DFT results

When Cs4BiTaCl12 (P-3m1) is calculated with PBE, the lattice parameter a is 7.691 Å, the c lattice constant is 13.13 Å, the density ρ is 3.327 g/cc and the average nearest-neighbor distance ⟨dNN⟩ is 2.760 Å. When ordered Ge0.9Si0.1 (R3m) (+1.2% (0001) biaxial strain) is calculated with LDA, the relative change in the (0001) interplanar spacing is -0.465 %. We ran r2SCAN on rock-salt stannous sulfide (Fm-3m) and found that its density ρ is 5.103 g/cc, its average nearest-neighbor distance ⟨dNN⟩ is 2.906 Å, its lattice parameter a is 5.811 Å and its mean distance between the tin site and the 6 closest atoms is 2.906 Å. As measured, it has a = 5.8 Å (NaCl type, 298 K). As measured, SnS (Pnma) has a density of 5.27 g/cm³. When Co3PtNi3 (R3m) (+2% uniaxial strain along [0001], other dimensions held) is calculated with PBEsol, the average nearest-neighbor distance ⟨dNN⟩ is 2.480 Å, the shortest Ni–neighbor distance in the first coordination shell is 2.461 Å and the maximum first-shell Ni–neighbour separation r_max is 2.683 Å. We ran PBEsol on MgZnPI (P3m1) ((0001)-plane biaxial strain: +1.6%, cell clamped out of plane) and found that its average nearest-neighbor distance ⟨dNN⟩ is 2.460 Å, its shortest Zn–neighbor distance in the first coordination shell is 2.227 Å and its maximum first-shell Zn–neighbour separation r_max is 2.227 Å. When IrCuAl (C2/m) (at 4 GPa) is calculated with PBE, the density of states within about 0.2 eV of the Fermi energy is 0.523 states/eV per atom. We ran WC on TiPtSi2 (P2_1/m) (+2.25% (001) biaxial strain) and found that its density of states within about 0.2 eV of the Fermi energy is 0.357 states/eV per atom, its energy difference ΔE with respect to the unstrained lattice is 10.44 meV per atom and its average of the two in-plane principal stresses (tension taken as positive) is 4.583 GPa. When ordered Sn0.5Si0.5C (P-4m2) ((100)-plane biaxial strain: +1%, cell clamped out of plane) is calculated with PBEsol, the calculated electronic band gap is 0.98 eV. We ran PBE+D4 on In2AlPSb2 (P3m1) and found that its c44 is 21.17 GPa. We ran PBEsol on ordered ZnSe0.5S0.5 (P3m1) (+2% axial strain along [11-20] at fixed cross-section) and found that its energy difference ΔE with respect to the unstrained lattice is 2.868 meV per atom and its longitudinal stress in uniaxial tension (+) or compression (−) is 2.180 GPa. When Li2TaSbO6 (R-3) is calculated with MACE-MPA-0 (machine-learned potential), the mean atomic volume is 10.9 Å³/atom. When Li2O (Fm-3m) (at 12 GPa) is calculated with GLLB-SC, the calculated electronic band gap is 9.45 eV. When Li2O (Fm-3m) at ambient pressure is measured, the band gap is 8.0 eV. When CuPt-ordered GaP0.5As0.5 is calculated with mBJ, the calculated Eg^dir is 1.748 eV. When GaP0.5As0.5 (alloy, F-43m) is measured, the smallest direct gap is 2.04 eV (polycrystal, 1e+17 carriers per cm³, 300 K, electroreflectance). We ran r2SCAN on ordered Hf0.5Ti0.5N (P-6m2) and found that its density of states within about 0.2 eV of the Fermi energy is 0.471 states/eV per atom, its spin polarization around the Fermi energy is 23.77 % and its largest local magnetic moment (spin contribution) is 0.616 μB. We ran PBEsol on GaVS4 (Cmmm) (remark: doubtful) and found that its density of states within about 0.2 eV of the Fermi energy is 0.394 states/eV per atom. We ran rSCAN on ScAlN2 (P-3m1) (-0.75% biaxial strain in the (0001) plane) and found that its calculated Eg^dir is 1.703 eV. When K2TaNbO6 (R3m) is calculated with PBE (remark: doubtful), the hole conductivity effective mass (directional harmonic mean) is 1.457 mₑ. We ran PBE on Pd2Ni2GeSi3 (Pm) (-1.2% (010) biaxial strain) and found that its mean atomic volume is 14.0 Å³/atom. When Ga3AsSb2 (Imm2) is calculated with LDA, the lowest q = 0 optical phonon frequency ν_opt (minus sign if imaginary) is 56.52 cm-1. We ran HSE06 on zinc monoxide (Fm-3m) (at the lattice parameters of NiO) and found that its calculated electronic band gap is 3.37 eV. In experiments on unstrained ZnO (P63mc), the band gap is 3.2 eV (300 K). When SrPbTi2O6 (P4/mmm) is calculated with HSE03, the calculated electronic band gap is 2.45 eV. Experimentally, Pb0.5Sr0.5TiO3 (alloy) has an optical gap of 3.55 eV (film). We ran optB88-vdW on Pb3Sn2O7 (I4/mmm) (at 10 GPa) and found that its mean atomic volume is 14.2 Å³/atom. When HfW (P4/mmm) is calculated with PBEsol, the ΔHf is 0.34 eV atom⁻¹. We ran PBE on CoPt2NiSi2 (R-3m) and found that its total magnetic moment per atom is 0.30 μB per atom. We ran PBE0@PBE on Sn2Ge3SiN8 (Pm) (-1% (001) biaxial strain) and found that its calculated electronic band gap is 3.18 eV. When NiMnSb (I-4m2) (on the lattice of AuMnSb) is calculated with WC, the total magnetic moment per atom is 0.00 μB per atom. Experimentally, unstrained NiMnSb (cubic, F-43m) has a saturation moment per atom of 1.31 μB. We ran LAK on YGaAl2N4 (P-42m) (-1% [001] uniaxial strain) and found that its calculated Eg^dir is 3.450 eV. We ran r2SCAN+D4 on Bi2OSCl2 (P-4m2) and found that its ΔHf is -0.93 eV atom⁻¹. When AgGaSn (I4mm) is calculated with PBEsol, the mean atomic volume is 20.0 Å³/atom. When hexagonal pentatitanium trisilicide is calculated with LAK, the density of states within about 0.4 eV of the Fermi energy is 0.597 states/eV per atom. We ran PBE on Ta3Mo2VC6 (Pm) (-4.5% (100) biaxial strain) and found that its density of states within about 0.4 eV of the Fermi energy is 0.435 states/eV per atom, its energy difference ΔE with respect to the unstrained lattice is 87.91 meV per atom and its average of the two in-plane principal stresses (tension taken as positive) is -29.85 GPa. We ran PBE+D3(BJ) on aluminium arsenide and found that its static dielectric constant is 11.3. Experimentally, AlAs (F-43m) has a static permittivity of 10.1 (zincblende, 300 K).